Calculated properties

cubic ZrLu₃S₄ in Pm3̄m by DFT (PBEsol) => ΔE_f -1.85 eV per atom
B2 YZn in Pm-3m by DFT (PBEsol) => ΔE_f -0.36 eV per atom; vs observed: formation enthalpy -89.7 kJ/mol (give or take 0.023, extrapolated from higher temperatures, at 298 K, from the vapour pressure of zinc)
rhombohedral Hg₂PI in R3m by PBE+D3(BJ) => ΔE_f -0.09 eV per atom
Zr4VCr2N7 in C2/m by DFT (r2SCAN) (remark: doubtful: it includes the strain energy of another functional's geometry) => ΔE_f -1.46 eV per atom
monoclinic CuVI₂F in C2/m by DFT (r2SCAN) (remark: doubtful: it includes the strain energy of another functional's geometry) => ΔE_f -1.05 eV per atom
alpha-dicobalt silicide by DFT (PBEsol) => ΔE_f -0.54 eV per atom; vs observed: formation enthalpy -115 kJ/mol (298 K)
trigonal Al₂NP in P3m1 by DFT (PBE) => ΔE_f -0.68 eV per atom
orthorhombic TiWSi₂ in Pmc2₁ by DFT (PBEsol) (remark: doubtful: it includes the strain energy of another functional's geometry) => ΔE_f -0.44 eV per atom
rhombohedral SnGe₂C in R3m by rev-vdW-DF2 => ΔE_f 0.51 eV per atom
hexagonal AgYO₂ in P6̄m2, P3m1 starting geometry by MACE-MPA-0 (machine-learned potential) => ΔE_f -2.08 eV per atom
TiVO4 in I-4m2 by DFT (LDA) (remark: doubtful: it includes the strain energy of another functional's geometry) => ΔE_f -3.04 eV per atom
tetragonal InCsS₂ in I4/mcm by DFT (r2SCAN) => ΔE_f -1.15 eV per atom